Measurements on ScAs (Fm-3m) find a volume of 20.39 Å³/atom (diffraction). a learned potential, at 300 K with vibrations, on a structure that the potential relaxed and DFT didn't gives B1 scandium arsenide a MLIP atomic volume at room temperature with phonon contributions of 20.38 Å3/atom. a learned potential, at 300 K with vibrations, on a structure that the potential relaxed and DFT didn't predicts that HfW4C5 [No. 166] has a MLIP atomic volume at room temperature with phonon contributions of 10.66 Å3/atom. a learned potential, at 300 K with vibrations, on a structure that the potential relaxed and DFT didn't gives HfTaW2 [No. 160] a MLIP atomic volume at room temperature with phonon contributions of 18.35 Å3/atom. a learned potential, at 300 K with vibrations, on a structure that the potential relaxed and DFT didn't predicts that BeMnAl2O6 [No. 62] has a MLIP atomic volume at room temperature with phonon contributions of 8.48 Å3/atom. a learned potential, at 300 K with vibrations, on a structure that the potential relaxed and DFT didn't predicts that Be3(BO3)(CO3)(OH) [P1] has a MLIP atomic volume at room temperature with phonon contributions of 8.90 Å3/atom. a learned potential, at 300 K with vibrations, on a structure that the potential relaxed and DFT didn't gives ZrRh4Ir [P4/mmm] a MLIP atomic volume at room temperature with phonon contributions of 14.71 Å3/atom.